DFT results

| Compound | Space group | Functional | Volume [Å³/atom] | experimental value |
|---|---|---|---|---|
| Y2Zr3Si3 | Cmcm | DFT-r2SCAN | 21 | - |
| HoSiTc | #62 | DFT-r2SCAN | 18 | - |
| MnP-type GePd | #62 | DFT-r2SCAN | 16 | volume = 15.75 Å³/atom (diffraction) |
| As2Be2Ca | #139 | r²SCAN+rVV10 | 17 | - |
| Cu3Rh5 | #166 | DFT-r2SCAN | 13 | - |
| Al2NiPt | #225 | DFT-PBE | 14 | - |
| Ga2HfNi | #107 | DFT-r2SCAN | 15 | volume = 15.16 Å³/atom (diffraction) |
| GaI2K | #63 | r²SCAN+rVV10 | 38 | - |
| VW | #129 | DFT-PBE | 15 | - |
| ErPt | #62 | DFT-r2SCAN | 21 | - |
| Cd8O32Rh15Tl | #166 | DFT-r2SCAN | 12 | - |
| johachidolite AlB3CaO7 | - | DFT-r2SCAN | 8 | volume = 8.51 Å³/atom (diffraction) |
| ClO4Sb2Sc | #123 | DFT-r2SCAN | 15 | - |
| tetragonal AsCuMn | #129 | DFT-r2SCAN | 15 | - |
| MgO6TeZr | #149 | DFT-r2SCAN | 12 | - |
| N2NdPaSe | #10 | DFT-r2SCAN | 19 | - |
| Mg4P6Rh7 | #229 | DFT-r2SCAN | 14 | volume = 14.18 Å³/atom (diffraction) |
| CsIr2P2 | #139 | r²SCAN+rVV10 | 22 | - |
| F7KPbZr | #63 | DFT-r2SCAN | 18 | - |
| Al2BeO4 | #62 | DFT-r2SCAN | 8 | volume = 8.12 Å³/atom (298 K, diffraction) |
| InScTe2 | #164 | r²SCAN+rVV10 | 31 | - |
| BeNiF6 | P-1 | DFT-r2SCAN | 11 | - |
| CaF6Sn2 | #2 | r²SCAN+rVV10 | 16 | volume = 16.73 Å³/atom (diffraction) |
| β-B2HfO5 | - | DFT-r2SCAN | 8 | - |